First-principles data

compound; space group; case; theory; V/N [A^3/atom]; experiment
Ag2Na2Cl3Br; Pmm2; -; PBE; 24; -
ScInGa2O6; R3; -; SevenNet-l3i5+D3(BJ) (machine-learned potential); 11; -
ZrSi₅C₆; R3, No. 146; -; PET-OMAD-S (machine-learned potential); 11; -
Fe₄Co; Fmmm, No. 69; -1.5% uniaxial strain along [100]; PBEsol; 11; -
ruthenium; Fm3̄m, No. 225; -; LDA; 13; Ru (P63/mmc): volume 13.55 Å³/atom (diffraction)
Pb₄Sn₃Se₇; R3̄m, No. 166; -; r2SCAN; 28; -
Mn₅SbFe₂O₁₂; Cm, No. 8; -; PBE+U; 11; -
2H-silicon carbide; P6₃mc, No. 186; -; PBE; 11; volume 10.34 Å³/atom (diffraction)
Li4SiO4; P-1; -; rigid-ion Morse (force field); 9; -
barium hexaboride; Pm3̄m, No. 221; -; PBE; 11; volume 11.11 Å³/atom (diffraction)
ZrMoSe₃Te; P3m1, No. 156; -0.8% biaxial strain in the (0001) plane; optB88-vdW; 25; -
SrCd; Pm3̄m, No. 221; -; r2SCAN; 33; volume 32.07 Å³/atom (diffraction)
BaMnSb₂; I4/mmm, No. 139; -; PBEsol; 29; volume 31.22 Å³/atom (diffraction)
EuNi₂As₂; I4/mmm, No. 139; +1.6% biaxial strain in the (001) plane; PBE; 17; -
3R-tantalum diselenide; -; started as R3m (form 1); PBE+D3(BJ); 21; TaSe2 (P63/mmc): volume 21.58 Å³/atom (diffraction)
CaZn2AsBi; P3m1; -; PBEsol; 23; -
MnFe2PdB2; Cmm2; +2% biaxial strain in the (100) plane; PET-OMat-S (machine-learned potential); 10; -
K₂CuLaCl₆; Fm3̄m, No. 225; at 6 GPa; PBEsol; 25; -
orthorhombic magnesium silicon nitride; Pna2₁, No. 33; -; PBE+D3(BJ); 11; -
SnCdO2; P4mm; -; rVV10; 18; -
pyrite-type iron ditelluride; -; -; PBEsol; 20; FeTe2 (Pnnm): volume 21.44 Å³/atom (diffraction)
tetragonal barium peroxide; I4/mmm, No. 139; -; AM05; 16; volume 16.33 Å³/atom (diffraction)
molybdenum monoarsenide; I4₁md, No. 109; -; SevenNet-0 (machine-learned potential); 16; -
1T-tin diselenide; -; -3% uniaxial strain along [1-100]; revPBE+D3(BJ); 25; unstrained SnSe2 (P-3m1): volume 25.64 Å³/atom (diffraction)
gold; Im3̄m, No. 229; -; revPBE; 18; Au (Fm-3m): volume 16.88 Å³/atom (293 K, diffraction)
chalcopyrite copper indium diselenide; I4̄2d, No. 122; +1.6% biaxial strain in the (100) plane; LDA; 24; unstrained CuInSe2 (I-42d): volume 24.26 Å³/atom (diffraction)
RuPt; P4/mmm, No. 123; +1.6% biaxial strain in the (001) plane; PBEsol; 14; -
TiPtSi; F-43m; -; revPBE; 17; -
SnGeCS; R3m; -; PBEsol; 19; -
ordered Zr₀.₅Ti₀.₅N; Cmmm, No. 65; +0.5% biaxial strain in the (010) plane; PET-MAD-S 1.6 (machine-learned potential); 11; -
TiRuNi2Si8; Cmmm; -; PBEsol; 14; -
NaCl-type indium arsenide; -; -; PBEsol; 23; InAs (F-43m): volume 27.79 Å³/atom (diffraction)